Simulation summary

| formula | symmetry | system | method | remark | result | experiment |
|---|---|---|---|---|---|---|
| Ag₂Mo₂O₇ | P1̄, No. 2 | - | revPBE+D3 | - | formation energy per atom -1.30 eV per atom | - |
| Na₂SiO₃ | Cmc2₁, No. 36 | - | r2SCAN meta-GGA | - | formation energy per atom -2.56 eV per atom | formation enthalpy = -383.91 kcal/mol (298 K) |
| stibnite Sb₂S₃ | - | - | r2SCANh | - | stiffness matrix element C33 32.0 GPa; stiffness matrix element C44 26.8 GPa; stiffness matrix element C66 6.7 GPa | - |
| Ca(OH)2 | P-3m1 | - | vdW-DF3-opt2 | - | V/N 10.6 A^3/atom | volume = 10.96 Å³/atom (diffraction) |
| orthorhombic PdSe₂ | - | - | DFT (PBEsol) | - | V/N 19.4 A^3/atom | volume = 21.20 Å³/atom (diffraction) |
| BiCu3S3 | P212121 | - | revPBE+D3 | it relaxed far from the starting structure; the highest of several in any direction | zone-center LO phonon frequency 372 cm-1 | - |
| BaMn₂P₂ | I4/mmm, No. 139 | - | r2SCANh | - | shear modulus of a randomly oriented polycrystal 34.4 GPa; E (polycrystalline average) 85.1 GPa; orientation-averaged Poisson's ratio 0.239; stiffness matrix element C11 127 GPa; stiffness matrix element C12 13.2 GPa; stiffness matrix element C13 29.7 GPa | - |
| skutterudite CeRu₄P₁₂ | - | r2SCAN-optimized structure | TASK | - | calculated smallest direct band-gap energy Eg,dir 0.46 eV | optical gap = 0.2 eV (filled skutterudite, optical) |
| MnB₄ | P2₁/c, No. 14 | - | vdW-DF-cx | - | B0 278 GPa | bulk modulus = 254 GPa (monoclinic, Peierls-distorted, synchrotron powder X-ray diffraction in diamond anvil cell) |
| Mg₃Al₂Si₃O₁₂ | Ia3̄d, No. 230 | - | r2SCAN+D3 | - | formation energy per atom -3.16 eV per atom | formation enthalpy = -6286.5 kJ/mol (pyrope, 298 K) |
| Ag5SbS4 | Cmc21 | - | r2SCAN+D3 | - | calculated smallest direct band-gap energy Eg,dir 1.06 eV | band gap = 1.62 eV (stephanite, powder, diffuse reflectance spectroscopy) |
| CsDyCdSe₃ | Cmcm, No. 63 | - | SCAN | - | V/N 31.6 A^3/atom | volume = 31.00 Å³/atom (153 K, diffraction) |